Computed values

Fe3MoO6 [Ia-3]
functional: r2SCAN+U
largest atomic magnetic moment: 3.94 μB
net magnetization: 0.00 T
energy of the lowest non-ferromagnetic order relative to the ferromagnetic state: -153 meV per magnetic atom

MgTa₂Mn [I4/mmm]
functional: r2SCAN
crystallographic density D_x: 10.60 g/cm3
formation energy ΔE_cp relative to the most competing phases: 320 meV/atom
cohesion energy: 4.96 eV per atom
density of states at the Fermi level: 0.58 per eV per atom

Mg₂CoSe₃ [Imm2]
functional: r2SCAN+U
largest atomic magnetic moment: 2.49 μB
net magnetization: 0.00 T
energy of the lowest non-ferromagnetic order relative to the ferromagnetic state: -105 meV per magnetic atom

Nb₆Mn₆BeSi₄C [P6̄2m]
functional: r2SCAN
formation energy from the elements: -0.44 eV per atom

NbFe4Si2 [P42/mnm]
functional: r2SCAN
crystallographic density D_x: 6.94 g/cm3
formation energy ΔE_cp relative to the most competing phases: 120 meV/atom
cohesion energy: 5.16 eV per atom
density of states at the Fermi level: 0.72 per eV per atom

Ga₂RuOS₂ [P2₁]
functional: r2SCAN+rVV10
magnetization M: 0.00 Bohr magnetons per atom

CsFeO₂ [Ima2]
functional: r2SCAN+U
crystallographic density D_x: 4.93 g/cm3
formation energy ΔE_cp relative to the most competing phases: -106 meV/atom

Gd8Zr7O26 [P-1]
functional: the learned potential PET-OMATPES, at its own relaxed structure and not DFT's
V_0 (MLIP-relaxed structure): 13.43 Å³/atom
formation energy ΔE_f with structures relaxed and evaluated by a machine-learned interatomic potential: -3.718 eV per atom
ML-potential decomposition energy (negative if stable, all structures relaxed with the same potential): 58 meV/atom

Ti12MnAl3 [P-6m2]
functional: r2SCAN
formation energy from the elements: -0.21 eV per atom

Cs₂ZnPb [Cmcm]
functional: r2SCAN
magnetization M: 0.00 Bohr magnetons per atom

Ag3VO4 [R3c]
functional: r2SCAN
average volume per atom: 14.3 Å³/atom
measured: Ag3VO4 (C2/c): volume 14.55 Å³/atom (153 K, diffraction)

BiSnCl₅ [C2]
functional: r2SCAN+rVV10
crystallographic density D_x: 4.59 g/cm3
formation energy ΔE_cp relative to the most competing phases: 7 meV/atom
cohesion energy: 3.01 eV per atom

AuIn₂Bi [P3̄m1]
functional: r2SCAN+rVV10
formation energy from the elements: -0.19 eV per atom

BeNiScO₄ [Pnma], double counting: following, bands: pbesol, kelvin: 600
functional: PBEsol+DMFT at 600 K, paramagnetic
theoretical energy gap of the paramagnetic state from dynamical mean-field theory: 0.0 eV
DMFT long-time local moment along one axis in the paramagnetic state, maximum over sites: 0.99 μB
largest equal-time local moment ⟨m_z²⟩^(1/2) from dynamical mean-field theory (DMFT): 1.36 μB

VRhGa2 [Fm-3m]
functional: r2SCAN
largest atomic magnetic moment: 2.20 μB
net magnetization: 0.55 T
absolute value of the spin polarization at E_F: 25 %
energy of the lowest non-ferromagnetic order relative to the ferromagnetic state: 144 meV per magnetic atom

V₃Mn₂Fe [P3̄m1]
functional: r2SCAN
K_0: 103 GPa

BaPt₂Al₂ [I4/mmm]
functional: r2SCAN
K_0: 55 GPa

Gd₂RuO₅ [C2]
functional: r2SCAN
magnetization M: 0.00 Bohr magnetons per atom

B2O2S [P21]
functional: r2SCAN+rVV10
theoretical smallest direct gap: 3.79 eV

Cu₂HfO₅ [P2₁]
functional: r2SCAN
remark: the magnetic order is undecided
magnetization M: 0.00 Bohr magnetons per atom

ZrNb3Mn8 [P-4m2], double counting: fixed, bands: r2scan, kelvin: 600
functional: r2SCAN+DMFT at 600 K with a fixed double counting, paramagnetic
theoretical paramagnetic-phase band gap from dynamical mean-field theory: 0.0 eV
DMFT long-time local moment along one axis in the paramagnetic state, maximum over sites: 1.00 μB
largest equal-time local moment ⟨m_z²⟩^(1/2) from dynamical mean-field theory (DMFT): 2.28 μB

Cs₂BaMo₂O₈ [R3̄m]
functional: r2SCAN+U
magnetization M: 0.00 Bohr magnetons per atom

BaTcO₃ [Pm3̄m]
functional: r2SCAN
crystallographic density D_x: 7.17 g/cm3
formation energy ΔE_cp relative to the most competing phases: -70 meV/atom
cohesion energy: 5.78 eV per atom

TiNi₃Sb₄ [P3m1]
functional: r2SCAN+rVV10
largest atomic magnetic moment: 0.37 μB
net magnetization: 0.00 T
absolute value of the spin polarization at E_F: 1 %

Sb₄Te₃ [R3̄m]
functional: r2SCAN+rVV10
crystallographic density D_x: 6.41 g/cm3
formation energy ΔE_cp relative to the most competing phases: 9 meV/atom
cohesion energy: 2.76 eV per atom
density of states at the Fermi level: 0.03 per eV per atom

TiMnP [Pnma]
functional: r2SCAN
largest atomic magnetic moment: 2.32 μB
net magnetization: 0.61 T
absolute value of the spin polarization at E_F: 54 %
energy of the lowest non-ferromagnetic order relative to the ferromagnetic state: 38 meV per magnetic atom

NaBaTaTcO₆ [F4̄3m]
functional: HSE06
largest atomic magnetic moment: 1.67 μB
net magnetization: 0.00 T
energy of the lowest non-ferromagnetic order relative to the ferromagnetic state: -82 meV per magnetic atom

Th2TaIr5O2 [I4/mmm]
functional: r2SCAN
K_0: 206 GPa

CuMgO₂ [C2/m]
functional: r2SCAN
largest atomic magnetic moment: 0.66 μB
net magnetization: 0.00 T
energy of the lowest non-ferromagnetic order relative to the ferromagnetic state: -8 meV per magnetic atom

Sb3SeS3 [P-1]
functional: r2SCAN+rVV10
formation energy from the elements: -0.20 eV per atom

Nb₂MoTe₄ [P1̄]
functional: r2SCAN+rVV10
average volume per atom: 27.2 Å³/atom

V₆InSn [Amm2]
functional: r2SCAN
remark: the magnetic order is undecided
largest atomic magnetic moment: 1.62 μB
net magnetization: 0.03 T
absolute value of the spin polarization at E_F: 7 %
energy of the lowest non-ferromagnetic order relative to the ferromagnetic state: -187 meV per magnetic atom